{"compound": "C3Ge3Si2", "space_group": "P3m1", "method": "DFT-LDA", "volume [Å³ per atom]": 13.6}
{"compound": "4H-tin disulfide", "space_group": "P6_3mc", "method": "rev-vdW-DF2", "volume [Å³ per atom]": 23.3}
{"compound": "HgPNI2", "space_group": "Amm2", "method": "DFT-LDA", "volume [Å³ per atom]": 28.8}
{"compound": "MgGeO3 (magnesium metagermanate)", "space_group": "C2/m", "method": "optB88-vdW", "volume [Å³ per atom]": 10.6, "observed": "MgGeO3 (C2/c): volume 10.88 Å³/atom (293 K, diffraction)"}
{"compound": "rock-salt niobium nitride", "system": "at p = 7.5 GPa", "method": "GGA-PBE", "volume [Å³ per atom]": 10.6, "observed": "NbN (Fm-3m) at ambient pressure: volume 10.57 Å³/atom (diffraction)"}
{"compound": "Al4Ba", "space_group": "I4/mmm", "system": "(001)-plane biaxial strain: +3%", "method": "r²SCAN", "volume [Å³ per atom]": 24.6}
{"compound": "ordered Hf0.4Zr0.6O2", "space_group": "R-3m", "system": "at p = 6 GPa", "method": "GGA-PBEsol", "volume [Å³ per atom]": 10.5}
{"compound": "LiGaSe2 (lithium gallium selenide)", "space_group": "R3m", "method": "PET-OMAD-S (machine-learned potential)", "volume [Å³ per atom]": 22.9, "observed": "LiGaSe2 (Pna21): volume 22.98 Å³/atom (diffraction)"}
{"compound": "ZrSiC2", "space_group": "P63mc", "method": "GGA-PBEsol", "volume [Å³ per atom]": 13.1}
{"compound": "AsGa5InSb5", "space_group": "Pmm2", "method": "GGA-PBEsol", "volume [Å³ per atom]": 28.4}
{"compound": "Ca2ZrTiO6", "space_group": "I4/m", "method": "BLYP", "volume [Å³ per atom]": 12.7}
{"compound": "O3-sodium cobalt oxide", "method": "GGA-PBE", "volume [Å³ per atom]": 9.7}